Crystal  Space group  Case  Functional  Remark  Result  measured
YSi2TaO8  I-4m2  -  GGA-PBE  -  electron effective mass 1.89 electron masses  -
rutile TiO2  P42/mnm  -  PW91  -  volume 10.6 Å³ per atom  volume = 10.38 Å³/atom (diffraction)
Ba3MgNb2O9  P-3m1  at 5 GPa  r²SCAN  -  electron effective mass 0.77 electron masses  -
SnCd3Se2Te2  Pm  -  rVV10  -  density 6.489 g/cm³; mean distance to the nearest neighbour 2.920 Å; lattice constant a 4.282 Å; lattice constant b 4.282 Å; lattice constant c 12.13 Å; β of the conventional cell 90.03 °  -
LaBiGa2O6  P4/mmm  at 12 GPa  mBJ  doubtful  hole mass (harmonic mean over directions) 1.367 m_e  -
ZrTe2  -  free-standing 2D crystal  r²SCAN  -  density of states within about 0.2 eV of the Fermi level 0.286 states/eV per atom  -
SrNbO2Se  P4/mmm  -  PW91  -  density of states within about 0.2 eV of the Fermi level 0.309 states/eV per atom  -
In8P7As  Fmm2  +2% biaxial strain in the (001) plane  PET-OMAD-S (machine-learned potential)  -  volume 26.2 Å³ per atom  -
Pb2SbNbO6  Amm2  +2.4% biaxial strain in the (001) plane  GGA-PBE  -  computed smallest direct gap 1.078 eV  -
W2Ga3  P4/m  -  PET-OMat-S (machine-learned potential)  -  formation energy 0.30 eV per atom  -
YAlO3  R-3c  -0.5% biaxial strain in the (0001) plane  GGA-PBEsol  -  lowest optical phonon at the zone centre (negative if imaginary) -31.62 cm⁻¹; mean electronic relative permittivity 4.277; long-wavelength refractive index (mean over directions) 2.068; birefringence (extraordinary less ordinary index) -0.045  unstrained YAlO3 (Pnma): refractive index = 1.938 (at 589 nm), size of the birefringence = 0.017 (single crystal, at 589 nm); unstrained YAlO3 (orthorhombic distorted perovskite (Pbnm), Pnma): electronic permittivity = 3.677 (single crystal, along a, 300 K, spectroscopic ellipsometry)
Y3Sc2InN6  P2/m  -  PET-OMat-S (machine-learned potential)  -  lowest optical phonon at the zone centre (negative if imaginary) 56.80 cm⁻¹  -